DD-RSH-CAM, with the vacuum from r²SCAN+rVV10 gives the (100) face of alpha-germanium(II) sulfide a depth of the valence band maximum below the vacuum level from DD-RSH-CAM of 5.08 eV and an E_vac − E_CBM (DD-RSH-CAM) of 3.43 eV. Experiment gives GeS (Pnma) an electron affinity of 4.11 eV (photoemission ionisation energy minus band gap). Experiment gives GeS (orthorhombic (GeS-type, Pnma)) an ionisation energy of 5.7 eV (photoemission).
VASP (PBEsol with hybrid band edges) gives GeO2, doped with 10^15 cm⁻³ Ga, grown at 1230 °C with anion share 1 and 10^0 bar of hydrogen, annealed at 1230 °C (remark: hydrogen from H2 or its compound with the anion, whichever gives it the lower chemical potential) an acceptor ionization energy EA of 0.178 eV.
r²SCAN gives the (111) face of B2 ScAu a work function Φ of 3.24 eV.
HSE gives Ra2ZnP2 (space group Ibam) a calculated smallest direct gap of 1.45 eV.
r²SCAN gives TbRhIn (space group P-62m) a heat of formation of -0.85 eV atom⁻¹.
r²SCAN+rVV10 gives the (0001) face of lanthanum dihydride (LaH2) (space group P-3m1) a surface energy γ of 0.26 J/m^2.
r²SCAN+rVV10 gives the (10-2) face of Ba3PtN (space group P2_1/c) a work function Φ of 2.44 eV.
RPBE gives the (101) face of Ni3OsP2 (space group P-4m2) an E_ads(N) from RPBE of -0.19 eV, an E_ads(O) from RPBE of -0.19 eV and a RPBE adsorption energy difference E_ads(N) − E_ads(O) of 0.01 eV.
r²SCAN gives Rh4As2P3Te3 (space group R3) a heat of formation of -0.55 eV atom⁻¹.
r²SCAN gives Rh6SiAsP (space group P3m1) a volume per atom of 14.6 Å^3/atom.
Our DFT code (PBEsol) predicts that Si: silicon with 2 Si added, structure 07bc60 has an energy relative to the starting structure of -1.71 eV.
GGA-PBEsol predicts that ZrAl6 (space group Cmmm) has a heat of formation of -0.27 eV atom⁻¹.